## BaLiN (space group No. 107)
HSE06 hybrid DFT results
volume: 19.2 A^3/atom

## lutetium (space group No. 194)
PET-OMat-S (machine-learned potential) results
min. optical phonon freq. at Γ (imag. as negative): 65.40 cm⁻¹

## ZrIrCu (space group No. 63), at 10 GPa
r2SCAN+D3(BJ)-ATM+SOC results
density of states within about 0.2 eV of the Fermi energy: 0.525 states/eV per atom

## orthorhombic copper germanate (space group No. 51), -1.5% uniaxial strain along [010]
HSE06+D3(BJ) results
remark: not the ground state; without LO-TO splitting
highest optical phonon frequency at Γ: 903 cm⁻¹
experiment: unstrained CuGeO3 (orthorhombic, Pmma): highest zone-centre phonon = 880 cm⁻¹ (powder, 300 K, FT-Raman spectroscopy)

## GaAl2BAs4 (space group R3m)
r2SCAN meta-GGA results
theoretical band-gap energy: 0.51 eV

## Mg2SnPbS2Se2 (space group Cm), +2% uniaxial strain along [001], other dimensions held
r2SCAN meta-GGA results
strain-induced change in total energy: 2.117 meV per atom
uniaxial normal stress (compression negative): 1.442 GPa

## HfNbSiN (space group No. 160)
DFT-LDA results
volume: 13.9 A^3/atom

## Mg2CuInSe4 (space group No. 121)
PBEsol+D3 results
remark: doubtful: it includes the strain energy of another functional's geometry
E_f: -0.80 eV atom⁻¹

## In3Ga2AlAs6 (space group No. 21)
mBEEF results
CBM effective mass: 0.04 m_0

## SnZr3STe7 (space group No. 156)
HSE06 hybrid DFT results
density of states within about 0.4 eV of the Fermi energy: 0.169 states/eV per atom

## Al2NP (space group No. 115), -2.4% uniaxial strain along [100]
DFT (PBEsol) results
remark: doubtful
electron-phonon resistivity at 300 K: 44.1 μΩ cm

## Cs2KAlCl6 (space group No. 225)
r2SCAN0 results
theoretical band-gap energy: 7.37 eV